Computed values

Task: estimate the hybrid DFT (HSE06) result for Nb6Ca4O19 in I23.
Answer: calculated smallest direct gap 3.53 eV and bandgap calculated with spin–orbit coupling (SOC) 3.53 eV

Q: What does hybrid DFT (HSE06) give for Ca3Al2O6 in R-3?
A: The calculated smallest direct gap is 4.98 eV.

Q: What does hybrid DFT (HSE06) give for Sn2Sr4Se9 in Pbam?
A: The calculated smallest direct gap is 1.58 eV and the bandgap calculated with spin–orbit coupling (SOC) is 1.54 eV.

Q: What does hybrid DFT (HSE06) give for Ga3In2As3S3 in Pmm2?
A: The calculated smallest direct gap is 1.72 eV.

Q: What does hybrid DFT (HSE06) give for Zn2Si2AsP3 in C2?
A: The calculated smallest direct gap is 1.90 eV and the bandgap calculated with spin–orbit coupling (SOC) is 1.88 eV.

Task: estimate the hybrid DFT (HSE06) result for Sr5O4 in I4/m.
Answer: calculated smallest direct gap 1.47 eV

Task: estimate the hybrid DFT (HSE06) result for KHgNO3Cl2 in P63/mmc.
Answer: calculated smallest direct gap 5.15 eV

Q: What does hybrid DFT (HSE06) give for MgInGaTe4 in I-4?
A: The calculated smallest direct gap is 2.16 eV and the bandgap calculated with spin–orbit coupling (SOC) is 1.85 eV.

Q: What does hybrid DFT (HSE06) give for Cr2SiO4 in Fddd?
A: The calculated smallest direct gap is 3.98 eV, the crystal density is 4.17 g cm⁻³ and the E_hull (compound itself excluded from the hull) is 49 meV per atom.

When MgCu2O3 (Pmmn) is measured, the band gap is 1.0 eV.
Q: What does DFT (r2SCAN) give for güggenite (MgCu2O3)?
A: The calculated smallest direct gap is 1.39 eV.

Q: What does hybrid DFT (HSE06) give for NiPt(CN)6 in Fm-3m?
A: The calculated smallest direct gap is 6.13 eV.

Task: estimate the hybrid DFT (HSE06) result for NdKO2 in R-3m (remark: 4f levels left out).
Answer: calculated smallest direct gap 5.22 eV and bandgap calculated with spin–orbit coupling (SOC) 5.10 eV